PBEsol run on Zr₃In₂Si (P4/mmm) (remark: without LO-TO splitting) finished: highest zone-center phonon frequency = 341 cm-1
r2SCAN run on Hf2GaC (R-3m), +0.75% uniaxial strain along [11-20] (remark: without LO-TO splitting) finished: highest zone-center phonon frequency = 592 cm-1
r2SCAN run on merenskyite (palladium ditelluride), uniaxial strain ∥ [0001]: -1.5% (remark: without LO-TO splitting) finished: highest zone-center phonon frequency = 179 cm-1
r2SCAN run on Rb₂HgBr₃Cl (Cm) (remark: without LO-TO splitting) finished: highest zone-center phonon frequency = 260 cm-1
HSE06 run on ZnRh₂In (Fm3̄m), lattice parameters set to FeRh₂In values (remark: without LO-TO splitting) finished: highest zone-center phonon frequency = 204 cm-1
PET-MAD-S 1.6 (machine-learned potential) run on CaYGaSi (Amm2) (remark: without LO-TO splitting) finished: highest zone-center phonon frequency = 278 cm-1
PBEsol run on yavapaiite-type BaHfP₂O₈, uniaxial strain ∥ [001]: +1.5% (remark: without LO-TO splitting) finished: highest zone-center phonon frequency = 1169 cm-1
r2SCAN run on Cu₂CdGeSe₃Te (Cm), uniaxial strain ∥ [010]: +1% (remark: without LO-TO splitting) finished: highest zone-center phonon frequency = 253 cm-1
HSE06 run on In₂AlP₂As (Cm), at a pressure of 2 GPa (remark: without LO-TO splitting) finished: highest zone-center phonon frequency = 424 cm-1
MACE-MPA-0 (machine-learned potential) run on BaBiPO6 (P312) (remark: without LO-TO splitting) finished: highest zone-center phonon frequency = 642 cm-1
PBEsol run on C₂GeSi₇ (R3m) (remark: without LO-TO splitting) finished: highest zone-center phonon frequency = 716 cm-1
PBEsol run on Sr3Al2As3P (C2), -1.2% uniaxial strain along [100] (remark: without LO-TO splitting) finished: highest zone-center phonon frequency = 387 cm-1
PET-OMAD-S (machine-learned potential) run on Ga₂AlB₃N₂P₄ (Cm), +1.5% (001) biaxial strain (remark: without LO-TO splitting) finished: highest zone-center phonon frequency = 882 cm-1
rev-vdW-DF2 run on 4H-tin disulfide (P6₃mc), +1% (0001) biaxial strain (remark: without LO-TO splitting) finished: highest zone-center phonon frequency = 337 cm-1; vs observed: unstrained SnS2 (P-3m1): highest zone-centre phonon = 339 cm⁻¹ (single crystal, room-temperature far-infrared reflectivity)
LDA run on MgAl₃O (Pm3̄m) (remark: without LO-TO splitting) finished: highest zone-center phonon frequency = 247 cm-1
MACE-MPA-0 (machine-learned potential) run on Ba₂IrZnN (P4/mmm), +2% [110] uniaxial strain, lateral dimensions fixed (remark: without LO-TO splitting) finished: highest zone-center phonon frequency = 452 cm-1
r2SCAN run on ZrRh₃ (Pm3̄m), lattice parameters set to TiRh₃ values (remark: without LO-TO splitting) finished: highest zone-center phonon frequency = 260 cm-1
BLYP run on calcium hexafluoroplumbate (Fm3̄m), at a pressure of 4 GPa (remark: without LO-TO splitting) finished: highest zone-center phonon frequency = 582 cm-1
PET-OMAD-S (machine-learned potential) run on NbWRu₆Si₄ (I4/mmm), uniaxial strain ∥ [001]: +0.5% (remark: without LO-TO splitting) finished: highest zone-center phonon frequency = 404 cm-1
r2SCAN run on CeSnO₄ (P4/mmm), -4.5% (001) biaxial strain (remark: without LO-TO splitting) finished: highest zone-center phonon frequency = 647 cm-1
PBEsol run on BaSrSi (F-43m) (remark: without LO-TO splitting) finished: highest zone-center phonon frequency = 168 cm-1
HISS run on orthorhombic molybdenum monoboride (remark: without LO-TO splitting) finished: highest zone-center phonon frequency = 719 cm-1
r²SCAN+rVV10 run on Na₂RuI₆ (R3̄) (remark: without LO-TO splitting) finished: highest zone-center phonon frequency = 197 cm-1
PBEsol run on In₂AlGaTe₄ (I4̄2m) (remark: without LO-TO splitting) finished: highest zone-center phonon frequency = 303 cm-1